* As2 Ge1 K2 (space group No. 72), +3% (001) biaxial strain, out-of-plane dimension fixed: HSE06@PBE calculated direct band gap 1.629 eV
* SrHfO3 (space group Cmcm): GGA-PBEsol calculated direct band gap 3.981 eV [measured: SrHfO3 (Pnma): band gap 6.1 eV (film, spectroscopic ellipsometry)]
* VOCl3 (space group P42/mnm), at 1.5 GPa: r2SCAN+rVV10 calculated direct band gap 1.332 eV
* Bi1 Ga1 In2 Se6 (space group No. 146), sheared by +1.8% between the [11-20] and [0001] axes: GGA-PBE calculated direct band gap 0.944 eV